First-principles data

Calculations on orthorhombic Hg8 Pd20 Ta11 [Imm2, no. 44] with r2SCAN+rVV10 yield a crystal density of 14.23 g cm⁻³, a decomposition energy ΔE$_{d}$ (compound minus competing phases) of 29 meV atom⁻¹, an atomization energy per atom of 5.12 eV/atom and an electronic DOS g(E$_{F}$) of 0.53 per eV per atom.
With HSE06, we obtain for orthorhombic Mg2 Mn1 N2 [Immm, no. 71] a calculated direct band gap of 0.49 eV.
Calculations on ThTaN3 [R3c] with TASK yield a calculated min. direct gap minus E$_{g}$ (TASK mGGA) of 0.16 eV.
With r²SCAN, we obtain for Sc4ZrN4 [I4/m] a crystal density of 4.67 g cm⁻³, a decomposition energy ΔE$_{d}$ (compound minus competing phases) of 52 meV atom⁻¹, an atomization energy per atom of 6.44 eV/atom and an electronic DOS g(E$_{F}$) of 0.27 per eV per atom.
With PBEsol, we obtain for CsCl-type HfIr a crystal density of 17.97 g cm⁻³, a decomposition energy ΔE$_{d}$ (compound minus competing phases) of 91 meV atom⁻¹ and an electronic DOS g(E$_{F}$) of 0.87 per eV per atom.
Calculations on a (131) slab of orthorhombic Pd1 Pt5 [Cmmm, no. 65] with r²SCAN yield an E$_{surf}$ of 1.67 J/m².
Calculations on the (001) surface of Ag2MgGeTe4 [I-42m] with r2SCAN+rVV10 (remark: may be polar) yield an E$_{surf}$ of 0.80 J/m².
With r2SCAN+rVV10, we obtain for orthorhombic As1 Bi1 Li1 Na1 Sr4 Te2 [Pmmn, no. 59] a calculated energy band gap of 1.38 eV.
With r²SCAN, we obtain for the (311) surface of Sr2TiGeO6 [Fm-3m] an E$_{surf}$ of 1.21 J/m².
With HSE06, we obtain for rhombohedral Hg1 Mg1 O2 [R$\bar{3}$m, no. 166] a calculated energy band gap of 3.16 eV.
Calculations on Mg8Zn8Sn8Ge8AsN31 [P1] with r²SCAN yield a formation enthalpy of -0.38 eV/atom.
Calculations on monoclinic Bi7 Mo1 N8 O32 [Cm, no. 8] with r2SCAN+rVV10 yield a largest local moment of 0.66 μ_B, a magnetization of 0.00 T and a lowest energy among non-FM spin configurations, referenced to FM of -1 meV per magnetic atom.
With r²SCAN, we obtain for monoclinic N12 Si8 Ti1 [P2$_{1}$/m, no. 11] a B$_{0}$ of 234 GPa.
With r²SCAN, we obtain for a (001) slab of triclinic Ba12 Hg1 O18 Pt5 [P$\bar{1}$, no. 2] an E$_{surf}$ of 0.52 J/m².
Calculations on tetragonal Co2 Fe1 [I4/mmm, no. 139] with r²SCAN yield a crystal density of 8.55 g cm⁻³, a decomposition energy ΔE$_{d}$ (compound minus competing phases) of 7 meV atom⁻¹, an atomization energy per atom of 4.85 eV/atom and an electronic DOS g(E$_{F}$) of 0.62 per eV per atom.
Calculations on orthorhombic Cr2 O3 [Pbcn, no. 60] with r²SCAN yield a largest local moment of 2.34 μ_B, a magnetization of 0.00 T and a lowest energy among non-FM spin configurations, referenced to FM of -36 meV per magnetic atom. Experiment gives Cr2 O3 (R-3c) an ordered moment of 2.48 μB (for Cr, spherical neutron polarimetry).
Calculations on orthorhombic Bi2 O7 Ti2 [Ima2, no. 46] with r²SCAN yield a B$_{0}$ of 119 GPa.
With HSE06, we obtain for orthorhombic O6 Pb1 Ti2 [Pbcn, no. 60] a calculated energy band gap of 3.35 eV.
With r2SCAN+rVV10, we obtain for CdSnF6 [Pn-3] a formation enthalpy of -2.66 eV/atom.
With r2SCAN, of the electrons alone, at long wavelengths, we obtain for monoclinic Al1 O4 Ta1 [C2/m, no. 12] a double refraction of 0.087 and a refractive index of 1.911.
Calculations on a (112) slab of orthorhombic Ag2 La2 Sn3 [Cmcm, no. 63] with r²SCAN yield a r²SCAN adsorption energy of H$_{2}$O of -0.86 eV, a r²SCAN adsorption energy of NH$_{3}$ of -0.98 eV and a H$_{2}$O adsorption energy minus NH$_{3}$ adsorption energy with the r2SCAN meta-GGA functional of 0.13 eV.
With r²SCAN, we obtain for rhombohedral Ir5 Si4 [R$\bar{3}$m, no. 166] (remark: the magnetic order is undecided) a total magnetic moment per atom of 0.03 Bohr magnetons per atom.
Calculations on tetragonal Hf1 S1 Si1 [P4/nmm, no. 129] with r²SCAN yield a Wulff-shape surface energy Σγ_hkl A$_{hkl}$/ΣA_hkl of 0.76 J/m², a largest {hkl} Wulff area fraction of 63 %, a Wulff shape flatness of 3.67, an elongation of the equilibrium morphology of 1, a sphericity of the Wulff shape of 0.71 and a formation energy at a particle size of 5 nm of -1.129 eV/atom.
Calculations on AgHg2BS4 [Pmn21] with r²SCAN yield a crystal density of 6.46 g cm⁻³, a decomposition energy ΔE$_{d}$ (compound minus competing phases) of 29 meV atom⁻¹ and an atomization energy per atom of 3.00 eV/atom.
Calculations on H in an interstitial position in hexagonal Fe11 Ge12 Mn9 [P$\bar{6}$2m, no. 189] with r²SCAN yield a binding energy for single-H insertion of -0.12 eV, a ΔV on adding one H atom of -0.1 Å3, a ΔM$_{tot}$ of the cell on adding one H atom of -1.09 μ_B and a loss of net moment upon insertion of a single hydrogen atom of 1.09 μ_B.
Calculations on CsSc3Ta2W2O16 [P2/c] with HSE06 yield a formation enthalpy of -2.91 eV/atom.
With r2SCAN+U, we obtain for orthorhombic Mn1 O4 W1 [Cmcm, no. 63] a crystal density of 5.84 g cm⁻³ and a decomposition energy ΔE$_{d}$ (compound minus competing phases) of 74 meV atom⁻¹. As measured, Mn1 O4 W1 (huebnerite, P2/c) has a density of 7 g/cm³.
Calculations on a (210) slab of cubic Al2 Cu3 O12 W2 [Pn$\bar{3}$, no. 201] with r2SCAN+U (remark: may be polar) yield an E$_{surf}$ of 1.65 J/m².
Calculations on triclinic Ac1 Li1 Mo6 S2 Se6 [P$\bar{1}$, no. 2] with r²SCAN yield a high-frequency dielectric constant ε$_{∞}$ (r2SCAN) of 11.82.
With HSE06, we obtain for Ba$_{5}$(AsO$_{4}$)$_{3}$F apatite a calculated direct band gap of 6.21 eV.
Calculations on orthorhombic Hf1 In10 Nb3 [Amm2, no. 38] with r²SCAN yield a volume per atom of 22.0 A^3/atom.
Calculations on hexagonal Cs1 S6 Ta1 Ti2 [P6$_{3}$/mcm, no. 193] with r²SCAN yield a total magnetic moment per atom of 0.00 Bohr magnetons per atom.